DFT results

Formula	Symmetry	System	Functional	Remark	Result	measured
perovskite GdCrO₃ (001) surface	-	10.5 Å slab	hybrid DFT (HSE06)	not the ground state	calculated Eg 3.17 eV	GdCrO3 (Pnma): optical gap 3.21 eV (from a Tauc plot for a direct gap, at an unstated temperature, by diffuse reflectance, on a powder)
Ba2In2O5	C2/m	Ga substituting for In, 1 in 8	hybrid DFT (HSE06)	-	calculated maximum gap around the Fermi energy 3.288 eV; calculated E_LUMO − E_HOMO 3.288 eV	Ba2In2O5 (Ima2): optical gap 2.94 eV (at an unstated temperature, by diffuse reflectance spectroscopy, on a polycrystal)
scheelite-type PrAsO₄ (001) surface	-	5.7 Å slab	DFT (r2SCAN)	doubtful: the cell isn't fully relaxed	max. atomic spin moment ms 1.847 μB	-
YTiSi₂O₇	C2, #5	-	GW (G₀W₀@r2SCAN)	-	calculated maximum gap around the Fermi energy 3.447 eV; calculated E_LUMO − E_HOMO 3.413 eV	-
CrGa₂S₄	P3̄m1, #164	-	r2SCAN+rVV10	-	density of electronic states g(E) within roughly 0.2 eV on either side of the Fermi level 0.520 states/eV per atom; spin polarisation near the Fermi level 76.84 %; max. atomic spin moment ms 3.493 μB; orbital moment of the most magnetic element -0.019 μB	-
IrPt₃	Pm3̄m, #221	-	hybrid DFT (HSE06)	-	density of electronic states g(E) within roughly 0.4 eV on either side of the Fermi level 1.021 states/eV per atom	-
thortveitite-type Sc2Ge2O7	C2/m	Li substituting for Ge, 25% Li	AK13	-	total magnetization of the cell 3 μB; max. atomic spin moment ms 0.682 μB	-
pyrite-type GeN₂	-	tungsten incorporated on the germanium sublattice, 1 in every 8 substituted	r2SCAN+rVV10	-	total magnetization of the cell 2 μB; max. atomic spin moment ms 1.082 μB	-
W2S3Te	P2/m	sheet, 3 layers	r2SCAN+D3(BJ)-ATM+SOC	-	hole effective mass mh* harmonically averaged over directions 0.754 m_0	-
Co2NiB	C2	Cu substituting for Ni, 1 in 8	DFT (r2SCAN)	-	density of electronic states g(E) within roughly 0.4 eV on either side of the Fermi level 0.686 states/eV per atom; spin polarisation near the Fermi level -49.81 %; total magnetization of the cell 26.18 μB; max. atomic spin moment ms 1.818 μB	-
HfGeN2O	Cm	C substituting for N (next to 2 Ge and 1 Hf), 1 in 14	hybrid DFT (HSE06)	-	unit-cell edge length a 3.244 Å; lattice parameter b 5.409 Å; cell parameter along the c axis 5.914 Å; mean dopant-site bond length (CN = 3) 2.050 Å; relative variation of the volume per atom 0.964 %	-
YRu₄P₂	P4₂/mnm, #136	copper incorporated on the ruthenium sublattice, 1 in every 16 substituted	HSE12	-	density of electronic states g(E) within roughly 0.4 eV on either side of the Fermi level 0.396 states/eV per atom	-